cubic RuTaV2 (space group F-43m, #216), neutral Va(Ta) center, supercell of 32 atoms | HSE06 | DOS within ~0.4 eV of EF: 0.600 states/eV per atom
2H-NbSe2, Ge(Se) center, sublattice concentration 1/16 | r2SCAN+D3(BJ) (remark: doubtful: the cells may differ in a second way, such as a distortion that only some of them made, so their differences needn't come from the stated change) | DOS within ~0.4 eV of EF: 0.572 states/eV per atom
monoclinic C2Ge5Si (space group Pm, #6) | WC | DOS within ~0.4 eV of EF: 0.153 states/eV per atom
tetragonal AlCoFe4 (space group P4/mmm, #123), neutral V(Fe) center (14-fold site), supercell of 24 atoms | optPBE-vdW | DOS within ~0.4 eV of EF: 0.814 states/eV per atom | DOS spin polarization near EF: -35.32 % | net magnetic moment of the simulation cell (spin only): 40.77 μB | largest single-site spin moment (m_max): 2.659 μB
Ta2Te3, S substituting for Te (site 2 of 3) in a sheet, 1 in 18 | PBEsol | DOS within ~0.4 eV of EF: 0.463 states/eV per atom
hexagonal In2Mg6Zn (space group P-62m, #189), neutral V(Mg) center (12-fold site), supercell of 27 atoms | PBEsol | DOS within ~0.4 eV of EF: 0.408 states/eV per atom
monoclinic C5Zr6 (space group C2/m, #12), B(C) center (site 1 of 3), sublattice concentration 1/15 | r2SCAN+SOC | DOS within ~0.4 eV of EF: 0.256 states/eV per atom
rhombohedral AlBaSrZn (space group R3m, #160), neutral O(i) center, supercell of 28 atoms | r2SCAN | DOS within ~0.4 eV of EF: 0.838 states/eV per atom
orthorhombic Cl5IRu2 (space group Amm2, #38), neutral V(Cl) center (site 1 of 3), supercell of 32 atoms | rVV10 | DOS within ~0.4 eV of EF: 0.787 states/eV per atom
RhPtAl2 (space group Cmmm), neutral Al-on-Pt antisite, 32-atom cell | HSE06 | DOS within ~0.4 eV of EF: 0.231 states/eV per atom
tetragonal MoNb14Ta (space group P4/mmm, #123), neutral Mo(Nb) center (site 4 of 5), supercell of 32 atoms | r2SCAN+SOC | DOS within ~0.4 eV of EF: 1.259 states/eV per atom
monoclinic Ba6Ge4InZn3 (space group C2, #5) | HSE06 | DOS within ~0.4 eV of EF: 0.430 states/eV per atom
orthorhombic Ag5Pd3 (space group Cmmm, #65), Au(Ag) center (site 2 of 3), sublattice concentration 1/20 | r2SCAN+SOC | DOS within ~0.4 eV of EF: 0.360 states/eV per atom
AlB2-type B2Cr (space group P6/mmm, #191) | HSE06 | DOS within ~0.4 eV of EF: 0.176 states/eV per atom | DOS spin polarization near EF: 14.06 % | largest single-site spin moment (m_max): 2.453 μB [lab value: ordered moment = 0.5 μB (for Cr, in a cycloidal order, by neutron scattering, on a very thin sample)]
monoclinic Cd3HgSn4Te8 (space group C2/m, #12) | PBEsol | DOS within ~0.4 eV of EF: 0.320 states/eV per atom
tetragonal Cu2MgSe4Sn (space group P-42m, #111) | HSE06 (remark: doubtful: the average over energy may be far from the value at the Fermi level itself, and can even change the other way) | DOS within ~0.4 eV of EF: 0.035 states/eV per atom
cubic Pt5Pu (space group F-43m, #216) | HSE06 (remark: not the ground state) | DOS within ~0.4 eV of EF: 0.884 states/eV per atom | DOS spin polarization near EF: 43.94 % | largest single-site spin moment (m_max): 4.612 μB
orthorhombic Ir3MgSb4Sr2 (space group C222, #21) | r2SCAN | DOS within ~0.4 eV of EF: 0.478 states/eV per atom
Ca4LaSe5 (space group I4/mmm), neutral Se vacancy (next to 2 Ca and 4 La), 30-atom cell | vdW-DF3-opt2 | DOS within ~0.4 eV of EF: 0.269 states/eV per atom
hexagonal PtSc6Se2 (space group P-62m, #189), neutral V(Sc) center (11-fold site), supercell of 27 atoms | PBEsol | DOS within ~0.4 eV of EF: 1.049 states/eV per atom
Ge7Si5C2 (space group R3m), Ga substituting for Ge (site 7 of 7), 1 in 21 | LDA | DOS within ~0.4 eV of EF: 0.100 states/eV per atom
tetragonal Al5Co2Ni2Pt (space group P4mm, #99), neutral Pt(Co) center (site 2 of 2), supercell of 40 atoms | r2SCAN+rVV10 | DOS within ~0.4 eV of EF: 0.375 states/eV per atom | DOS spin polarization near EF: 13.54 % | largest single-site spin moment (m_max): 0.903 μB
hexagonal Al3Nb2Rh (space group P6_3/mmc, #194) | WC | DOS within ~0.4 eV of EF: 0.597 states/eV per atom
monoclinic Co2GeMg2 (space group C2/m, #12) | r2SCAN | DOS within ~0.4 eV of EF: 0.554 states/eV per atom | DOS spin polarization near EF: -0.38 % | largest single-site spin moment (m_max): 0.592 μB
rhombohedral OZr3 (space group R-3c, #167), Co(Zr) center, sublattice concentration 1/24 | HSE06 | DOS within ~0.4 eV of EF: 0.406 states/eV per atom | DOS spin polarization near EF: 4.70 % | net magnetic moment of the simulation cell (spin only): 1.438 μB | largest single-site spin moment (m_max): 1.944 μB
SrVNiAs2 (space group I-4m2), neutral H interstitial, 25-atom cell | r2SCAN+rVV10 | DOS within ~0.4 eV of EF: 0.415 states/eV per atom | DOS spin polarization near EF: 41.75 % | net magnetic moment of the simulation cell (spin only): 6.333 μB | largest single-site spin moment (m_max): 1.563 μB
tetragonal Ge3Si3VW2 (space group I4mm, #107), In(Ge) center (next to 1 Ge, 4 Si, 1 V and 4 W), sublattice concentration 1/12 | HSE06 | DOS within ~0.4 eV of EF: 0.237 states/eV per atom
orthorhombic B2Ir3 (space group Fdd2, #43), neutral V(Ir) center (site 2 of 2), supercell of 30 atoms | r2SCAN | DOS within ~0.4 eV of EF: 0.521 states/eV per atom
rhombohedral Ga6HfPt (space group R-3m, #166) | r2SCAN | DOS within ~0.4 eV of EF: 0.274 states/eV per atom
RhPt3 (space group P4/mmm), Pd substituting for Pt (site 1 of 2), under +2.4% of biaxial strain in the (001) plane, 1 in 24 | WC | DOS within ~0.4 eV of EF: 1.599 states/eV per atom
Ti2Al (space group I4/mmm), neutral H interstitial, 27-atom cell | HISS | DOS within ~0.4 eV of EF: 0.540 states/eV per atom
cubic AlNiPdTi (space group F-43m, #216), neutral Ti(Ni) center, supercell of 32 atoms | SCAN (remark: doubtful: the run may have ended in a false, metastable or unconverged electronic or spin state) | DOS within ~0.4 eV of EF: 0.770 states/eV per atom | DOS spin polarization near EF: -3.28 % | net magnetic moment of the simulation cell (spin only): 1.31 μB | largest single-site spin moment (m_max): 0.489 μB